Simulation summary

Compound  Symmetry  Case  measured  Method  Remark  Result
Hf-Ta-In compound Hf3TaIn8  I4/mmm, tetragonal  -  -  HSE03  -  density of states within about 0.4 eV of the Fermi level 0.502 states/eV per atom; energy of mixing from HfIn2 and TaIn2 in the P4/mmm structure 3.243 meV/atom
BaTa2O6  P-31m  +1.5% biaxial strain in the (11-20) plane  -  PBEsol  -  lowest optical phonon at the zone centre (negative if imaginary) 21.56 cm⁻¹; mean electronic relative permittivity 3.978; long-wavelength refractive index (mean over directions) 1.995
iron boride (FeB)  Cmcm, orthorhombic  -  -  HSE12s  doubtful; without LO-TO splitting  top optical phonon 968 cm-1
Mo-Pt-Ni compound Mo2PtNi  I4/mmm, tetragonal  -  -  r²SCAN  -  resistivity times mean free path, ρλ (in the basal plane) 8.155 10⁻¹⁶ Ω m²; resistivity times mean free path, ρλ (along c) 9.116 10⁻¹⁶ Ω m²
CsKLi2ZrSe4  P2  -  -  r²SCAN+SOC  -  theoretical smallest direct gap 2.872 eV
SrCd3Ga  I4mm  -  -  MACE-MPA-0 (machine-learned potential)  -  energy of formation -0.3 eV/atom
Ca-In compound Ca2In  I4/mmm, tetragonal  -  Ca2In (Pnma): volume 32.53 Å³/atom (diffraction)  OFR2  -  volume 32 Å³/atom
barium vanadium oxide (Ba2V2O7)  C2/m, monoclinic  -  -  PBEsol  -  volume 18 Å³/atom